DFT results

AuGaTe2 [No. 156] / LDA / enthalpy of formation: -0.1 eV per atom
PtPdSi [No. 189], (10-10)-oriented surface, 5.6 Å film / PBE (remark: doubtful) / mean density of states in a window of roughly ±0.2 eV centred on EF: 0.446 states/eV per atom
Bi2Te2S, two-dimensional structure / r2SCAN / IP: 5.7 eV
LaY3O6 [No. 156], Zr_Y (site 1 of 3), 1 in 12 / PBEsol / calculated max. energy gap near EF: 3.780 eV / calculated HOMO-LUMO energy gap ΔEHL: 0.000 eV
NiMoP2 [No. 194], Ni_i[0], 32-atom cell / PBEsol / largest host-atom relaxation distance: 0.224 Å
Sn3Ge6Si [No. 8], Li_i[0], 30-atom cell, from the pure elements / PET-MAD-S 1.6 (machine-learned potential) / defect formation energy: -0.3 eV
MgZn2S2Se [P3m1], (11-20) surface, 7.9 Å film / PBE / γ_surf: 0.3 J m⁻²
niningerite (MgS), Mg_i[0], 54-atom cell, Mg-rich / LAK (remark: doubtful: it includes the strain energy of another functional's geometry) / defect formation energy: 6.0 eV
InGaSe2 [No. 8], two-dimensional structure, 2 layers / PET-OMAD-S+D3(BJ) (machine-learned potential) / cleavage energy Ecl: 0.5 J m⁻²
LaFeSi, film with its surfaces parallel to the (100) planes, about 8 Å thick (on the ordered crystal's own axes), with Li for the outermost La / PBEsol / net spin moment: 0.5 μB/atom
LaYO3 [No. 156], (11-20)-oriented surface, 7.6 Å film / PBE / IP: 4.2 eV
BiSbTe3, V_Te[0] (next to 1 Bi and 2 Sb) in a sheet, 20-atom cell / HSEsol / calculated max. energy gap near EF: 0.545 eV / calculated HOMO-LUMO energy gap ΔEHL: 0.416 eV
VAsO5 [No. 2], two-dimensional structure, 2 layers / LDA+U / IP: 8.6 eV
L12 Fe3Ni / PBEsol (remark: doubtful) / mean atomic volume: 11 A^3/atom
SiO2 [No. 1], V_O[0] (site 2 of 8), 24-atom cell, O-rich / SevenNet-l3i5 (machine-learned potential) / defect formation energy: 5.7 eV
TiGeO4 [No. 65] / HSE06 / calculated bandgap: 2.9 eV
Sr2HfSnO6 [No. 87], (1 0 0)-oriented surface, 11.4 Å film / PBEsol / IP: 6.1 eV
ZnAl2 [No. 164], under -3% of biaxial strain in the (0001) plane ({111} on the underlying cubic axes) / PBE / a-axis length: 2.741 Å / cell length c: 7.172 Å
Ni2GeSi [Pmn21], (100) surface, 8.4 Å film / PBEsol / nearest-neighbor distance averaged over all atoms: 2.278 Å / slab thickness d between the centres of the outermost atoms: 6.863 Å / minimum distance between any two atoms: 2.230 Å
Ni / PBE / a-axis length: 3.518 Å / volumetric mass density: 8.955 g/cm³ / nearest-neighbor distance averaged over all atoms: 2.487 Å / minimum distance between any two atoms: 2.487 Å; vs expt.: a = 3.52 Å (cubic, 300 K), density 8.91 g/cm³ (300 K, bulk)
RuFe, (110) film, about 8 Å thick / PBE / mean density of states in a window of roughly ±0.2 eV centred on EF: 1.504 states/eV per atom / electron spin polarization in an energy window around EF: -4.46 % / largest local magnetic moment (spin contribution): 2.812 Bohr magnetons
rutile (TiO2), (1 1 0)-oriented surface, 16.2 Å film / PBE / IP: 7.2 eV; vs expt.: ionisation energy 8.2 eV ((110) face)
GaAlPAs [No. 156], (11-20)-oriented surface, 5.9 Å film / r2SCAN / conduction band minimum below the vacuum level: 4.4 eV
ZnCdIn4O8 [No. 216] / MACE-MPA-0 (machine-learned potential) / B0: 130 GPa